1. α-TeO2 in P41212: HSEsol calculated smallest direct band-gap energy Eg,dir 4.23 eV, volumetric mass density 6.12 g/cm³, ΔE vs. competing phases -59 meV per atom; vs experimental value: smallest direct gap = 3.79 eV (alpha-TeO2 (paratellurite), powder, diffuse reflectance spectroscopy), density = 5990 kg/m³ (tetragonal 422)
2. GaAl3N4 in Cm: derived from a search for surface states (r2SCAN) (remark: may differ on a face or cut of like energy) surface-to-bulk band gap ratio (semilocal DFT) 71 %
3. Al2SeO6 in Pnnm: HSE06 hybrid DFT calculated bandgap energy 4.82 eV
4. intermetallic Ta4Nb3Mo2 in No. 2: r2SCAN meta-GGA magnetization M 0.00 μ_B/atom
5. Sc3SbTe2 in No. 166: r2SCAN meta-GGA G-modulus 40 GPa, Young's modulus E 100 GPa
6. 9R-BaMnO3: r2SCAN+U ΔHf -2.54 eV per atom
7. potassium magnesium bromide K4MgBr6 in No. 167, (01-11) face: r2SCAN+rVV10 (remark: perhaps lowered by a distortion) surface energy per unit area 0.31 J m-2
8. GaSiO3 in No. 88, neutral Vac_O defect: r2SCAN meta-GGA total magnetic moment difference (cell with one vacancy minus perfect cell) 0.00 μ_B